Crystal & Space group & Functional & Volume [Å³/atom] & experiment \\
\hline
Mn2PdI6 & No. 162 & r²SCAN+U+rVV10 & 32.9 & - \\
La$_2$CoNi$_3$Ge$_4$ & P-4m2, No. 115 & r²SCAN & 17.1 & - \\
NiSe$_3$O$_9$ & Cc, No. 9 & r²SCAN+U & 14.3 & - \\
Sc$_6$IrCu$_5$ & Cmmm, No. 65 & r²SCAN & 16.9 & - \\
MgIrSn4 & I4/mcm & r²SCAN & 22.4 & - \\
TiPt5As & P4/mmm & r²SCAN & 15.9 & - \\
Hf$_2$Ir$_5$Ga & Pbam, No. 55 & r²SCAN & 15.4 & - \\
Sc$_8$GeP$_3$Se$_4$ & R-3m, No. 166 & r²SCAN & 19.9 & - \\
La$_2$MgRh$_3$Si$_4$ & P-4m2, No. 115 & r²SCAN & 18.4 & - \\
RuRh6Zn & P4/mmm & r²SCAN & 13.7 & - \\
C$_6$H$_4$N$_2$O$_4$ & P2$_1$/c, No. 14 & r²SCAN+rVV10 & 9.9 & volume 10.37 Å³/atom (90 K, diffraction) \\
Zr$_3$Pt$_3$Sb$_4$ & I-43d, No. 220 & r²SCAN & 21.1 & - \\
Mg$_3$Au$_2$Ga & Immm, No. 71 & r²SCAN & 19.0 & - \\
Zr4Cu3 & I4/mmm & r²SCAN & 18.2 & - \\
C$_{23}$H$_{13}$Cl$_2$NO & P-1, No. 2 & r²SCAN+rVV10 & 10.2 & - \\
Mg$_5$In$_6$Ga & Immm, No. 71 & r²SCAN & 22.6 & - \\
Cs$_2$PuI$_2$Cl$_4$ & C2/m, No. 12 & r²SCAN+rVV10 & 36.9 & - \\
BaLaCl$_5$ & C2/c, No. 15 & r²SCAN+rVV10 & 27.1 & - \\
LaMg$_6$Ni$_6$ & Immm, No. 71 & r²SCAN & 15.7 & - \\
Lu$_2$Ni$_2$In & Cmmm, No. 65 & r²SCAN & 19.0 & - \\
V$_6$CrCo & Cmmm, No. 65 & r²SCAN & 12.4 & - \\
Ba$_2$Ga$_7$Al & P-4m2, No. 115 & r²SCAN & 22.4 & - \\
VWCr$_2$ & P4/mmm, No. 123 & r²SCAN & 13.2 & - \\
Ru$_2$Pt & P-3m1, No. 164 & r²SCAN & 14.2 & - \\
RhPd$_4$Pt$_4$ & I4/mmm, No. 139 & r²SCAN & 15.0 & - \\
Nd$_2$Fe$_{12}$P$_7$ & P-6, No. 174 & r²SCAN & 13.2 & volume 13.16 Å³/atom (diffraction) \\
C$_6$H$_7$Cl$_2$N & P2$_1$/c, No. 14 & r²SCAN+rVV10 & 11.1 & volume 11.51 Å³/atom (133 K, diffraction) \\
Fe$_2$Co$_3$Ge & P-3m1, No. 164 & r²SCAN & 11.6 & - \\
BaNdNpO$_6$ & P-31c, No. 163 & r²SCAN & 18.3 & - \\
Na3GaBr4 & Cmmm & r²SCAN+rVV10 & 27.0 & - \\
NaSrHoBr6 & No. 163 & r²SCAN+rVV10 & 33.1 & - \\
La$_4$PdCu$_3$ & Pmm2, No. 25 & r²SCAN & 25.3 & - \\